| Crystal | Space group | System | Theory | Remark | Result | expt. |
|---|---|---|---|---|---|---|
| ordered W0.25Mo0.75S2 | Pmm2, #25 | - | GFN1-xTB (tight binding) | doubtful: it relaxed to a cell whose proportions differ from the given one's by over 8% | effective mass of electrons 0.83 m₀ | - |
| beta-InGaO3 | - | -1.6% equibiaxial strain in (001) | PBEsol | - | atomic volume 12 Å^3/atom | unstrained InGaO3 (P63/mmc): volume = 11.42 Å³/atom (diffraction) |
| HfMn2 | P63/mmc, #194 | -1% equibiaxial strain in (11-20) | PET-MAD-S 1.6 (machine-learned potential) | - | strain energy per atom 1.573 meV per atom; average in-plane stress (σxx + σyy)/2 (tensile > 0) -1.728 GPa | - |
| TaMoIn6 | P4/mmm, #123 | (100) in-plane biaxial strain of +1.5%, no out-of-plane cell relaxation | SevenNet-l3i5 (machine-learned potential) | - | strain energy per atom 5.890 meV per atom; average in-plane stress (σxx + σyy)/2 (tensile > 0) 2.870 GPa | - |
| Ba2HfTiO6 | Fm-3m, #225 | - | PBEsol | doubtful: the cells may differ in a second way, such as a distortion that only some of them made, so their differences needn't come from the stated change | relative energy vs. Pmm2 ordering -0.856 meV per atom | - |
| InGa3Te2Se2 | P3m1, #156 | +1% equibiaxial strain in (0001) | r2SCAN+rVV10 | - | calculated electronic band gap 0.5 eV | - |
| HfP2S6 | Fdd2, #43 | - | PET-MAD-S 1.6 (machine-learned potential) | - | bulk modulus B 13 GPa | - |
| Sb2GaP3 | P-6m2, #187 | - | TPSS | - | DOS near EF (about ±0.2 eV) 0.364 states/eV per atom | - |
| In2TeSe | R3m | - | PET-OMat-S+D3(BJ) (machine-learned potential) | without LO-TO splitting | ω_max(Γ) 208 1/cm | - |
| HfNbC2 | P4/mmm, #123 | -0.8% equibiaxial strain in (100) | r2SCAN | - | calculated electronic band gap 0.0 eV | - |
| KYMn2O6 | P-6m2, #187 | - | MACE-MPA-0 (machine-learned potential) | - | atomic volume 12 Å^3/atom | - |
| SnGeSi2O8 | P3m1, #156 | - | PBE | - | ΔEf -2.0 eV per atom | - |
| Ba2TiMoO6 | P4/mmm, #123 | -3.6% strain applied along the [110] axis | PBEsol | - | atomic volume 13 Å^3/atom | - |
| HfS2 (hafnium disulfide) | - | nanosheet, -2% uniaxial strain along the shortest lattice vector | PET-OMat-S (machine-learned potential) | - | strain energy per atom 3.628 meV per atom; in-plane uniaxial stress (+ tensile, − compressive) -1.543 N/m | - |
| Ti2HfCN2 | P-3m1, #164 | - | PW91 | - | DOS near EF (about ±0.2 eV) 0.338 states/eV per atom | - |
| Sr2NiTeO6 | I4/m, #87 | - | HSE06 | not the ground state | calculated electronic band gap 3.3 eV | Sr2NiTeO6 (C2/m): band gap = 3.71 eV (powder, 298 K, diffuse reflectance) |
| CrAsPO7 | P21, #4 | - | PBE+U | - | magnetic moment 0.2 Bohr magnetons per atom | - |
| ScNi5 | P6/mmm, #191 | -2.4% strain applied along the [0001] axis | r2SCAN | - | calculated electronic band gap 0.0 eV | - |
| CsOs2S6 | Fd-3m, #227 | - | PBE | - | ΔEf -0.1 eV per atom | - |
| ordered Ge0.5Si2.5N4 | R-3m, #166 | (0001) in-plane biaxial strain of +2.4%, no out-of-plane cell relaxation | PBE | - | mean NN distance 1.860 angstrom; minimum first-shell coordination distance d_min of Ge 1.992 angstrom; longest Ge bond length in the first coordination shell 1.992 angstrom | - |
| Co3Au | Pm-3m, #221 | - | PET-OMat-S (machine-learned potential) | - | aggregate compressional wave velocity VP 4.924 km s⁻¹; vt (polycrystal) 2.671 km s⁻¹; Debye temperature from elastic constants 380.7 K | - |
| Gd3Ru8B2C4 | Fmmm, #69 | - | PBE+U | - | atomic volume 13 Å^3/atom | - |
| YScIn2N4 | Pmm2, #25 | - | optB88-vdW | - | harmonic mean of the directional hole effective masses 0.696 m₀ | - |
| Y2Te2Se | - | nanosheet | PBE | - | conduction band minimum below the vacuum level 4.6 eV | - |